Computed values

Within DFT-PBEsol, a neutral O vacancy (next to 2 Nb) in Ba2FeNbO6 (P4/mmm) (30-atom cell, from the pure elements) (remark: not the ground state) is found to have a formation energy of 5.29 eV.

Within DFT-PBEsol, monoclinic In2Sc2YN5 (#12) (remark: without LO-TO splitting) is found to have a highest zone-center phonon frequency of 576 cm-1.

A (111) slab of Au (gold) (film 12.0 angstroms in thickness) was studied in DFT-PBE, where its work function equals 5.18 eV. In the lab, it shows a work function of 5.31 eV ((111) face).

Se-site As (As_{Se}) in rhombohedral ordered Cd0.5Zn0.5Se0.25Te0.75 (#160) (sublattice concentration 1/4) was studied in DFT-PBE, where its lattice constant a equals 4.427 Å, its lattice constant c equals 43.95 Å, its mean distance from the doped site to its 4 nearest neighbours equals 2.603 Å and its change in volume per atom equals -0.374 %.

Within DFT-PBE, a neutral Si vacancy (V_{Si}) (next to 6 As, 3 Co and 1 Ni) in rhombohedral NiCoSi2As2 (#160) (24-atom simulation cell) is found to have a density of states within about 0.4 eV of the Fermi level of 0.480 states/eV per atom.

Within PBE+D3(BJ), a 2D form of monoclinic SnTaTe4 (#10) (1 monolayer) is found to have a mean distance to the nearest neighbour of 2.823 Å, a height between the outermost atoms of 3.523 Å, a lattice constant a of 3.753 Å and a lattice constant b of 7.316 Å.

Within r2SCAN+rVV10, monoclinic CSi3 (#6) is found to have a density of states within about 0.4 eV of the Fermi level of 0.161 states/eV per atom.

Within WC, neutral antisite Hf on the Ti sublattice (Hf_{Ti}) in tetragonal ordered Hf0.5Ti0.5O2 (#113) (relative to the pure elements, supercell of 24 atoms) (remark: doubtful: it includes the strain energy of another functional's geometry) is found to have a formation energy of -1.07 eV.

Within DFT (LDA), Si substituting for Ga (next to 1 Ga and 3 Se) in Ga2SeS (P-6m2) (1 in 16) (remark: doubtful: it includes the strain energy of another functional's geometry) is found to have a substitution energy of 1.55 eV.

Within PBE0@PBE, a neutral Y vacancy (V_{Y}) in tetragonal Al2GaYN4 (#111) (32-atom simulation cell) (remark: doubtful) is found to have a calculated widest gap near the Fermi level of 1.840 eV.

Within PBEsol+D3, the (001) surface of orthorhombic BaCl2 (Pnma) (9.4 Å film) is found to have an electron affinity of 1.77 eV.

Br-site Te (Te_{Br}) in tetragonal SrHBr (strontium hydride bromide) (#129) (sublattice concentration 1/16) was studied in rVV10, where its net spin moment of the cell equals 0.999 μB and its largest spin moment on one atom equals 0.318 μB.

Within DFT-PBEsol, the (0001) surface of SnO2 (P3121) (6.3 Å film) is found to have an electron affinity of 6.39 eV. Experiment gives SnO2 (P42/mnm) an electron affinity of 4.8 eV.

Zr-site Ta (Ta_{Zr}) in C15 Zn2Zr (#227) (sublattice concentration 1/8) was studied in LAK (remark: doubtful), where its density of states within about 0.4 eV of the Fermi level equals 0.842 states/eV per atom.

Within DFT-PBE, N-site S (S_{N}) in AlN (aluminium nitride) (sublattice concentration 1/24) is found to have a calculated widest gap near the Fermi level of 3.784 eV and a calculated gap between filled and empty levels of 0.000 eV. When undoped AlN (2H, P63mc) is measured, the band gap is 6.2 eV (direct).

Within rev-vdW-DF2, Te-site Sb (Sb_{Te}) in trigonal IrTe2 (iridium ditelluride) (#164) (sublattice concentration 1/18) (remark: doubtful: it includes the strain energy of another functional's geometry) is found to have a substitution energy of 0.44 eV.

A (010) slab of orthorhombic SrCl2 (strontium dichloride) (#58) (film 6.6 angstroms in thickness) was studied in DFT-PBE (remark: doubtful: it includes the strain energy of another functional's geometry), where its surface energy equals 0.23 J/m2.

Within DFT (LDA), rhombohedral ordered Cd0.4Hg0.2Zn0.4S (#160) is found to have a calculated smallest direct gap of 0.406 eV.

tetragonal AuAg2Pt3 (#123) was studied in DFT-PBE (remark: doubtful), where its density of states within about 0.4 eV of the Fermi level equals 0.743 states/eV per atom.

rhombohedral InTlP2 (#160) was studied in SevenNet-l3i5 (machine-learned potential), where its elastic constant C44 equals 25.75 GPa, its Poisson's ratio (Hill average) equals 0.233, its longitudinal speed of sound in a polycrystal equals 3.777 km/s, its transverse speed of sound in a polycrystal equals 2.229 km/s and its elastic Debye temperature equals 244.6 K.

Within DFT-PBE, a neutral O vacancy (V_{O}) in a sheet of LiOH (anhydrous lithium hydroxide) (24-atom simulation cell) (remark: doubtful) is found to have an ionization energy of 4.93 eV.

Within DFT-PBE, monoclinic VTiHf2O8 (#8) is found to have a volume of 13.4 Å³/atom.

Within DFT-PBE, Mg2SiGeN4 (Pc) is found to have a formation energy of -0.83 eV/atom.

Within DFT-PBEsol, orthorhombic Bi2Ca (001) (#63) (film 6.8 angstroms in thickness) is found to have a surface energy of 0.72 J/m2.